Computed values

Formula & Symmetry & Case & Functional & Remark & Result & observed \\
\hline
NbAu2 & P6/mmm & at 12 GPa & PET-OMAD-S (machine-learned potential) & - & cell volume per atom 15.9 Å3/atom & NbAu2 (P6/mmm) at ambient pressure: volume 16.89 Å³/atom (diffraction) \\
Ti2Rh4SiGe & Cmmm & - & optB88-vdW & - & average DOS within approximately ±0.2 eV of the Fermi level 0.452 states/eV per atom & - \\
NiP$_{3}$Si$_{2}$ & Imm2 & - & AM05 & doubtful: it includes the strain energy of another functional's geometry & E$_{form}$ -0.30 eV/atom & - \\
AlAsGa$_{3}$NSb$_{2}$ & Pm & - & GGA-PBEsol & - & cell volume per atom 21.5 Å3/atom & - \\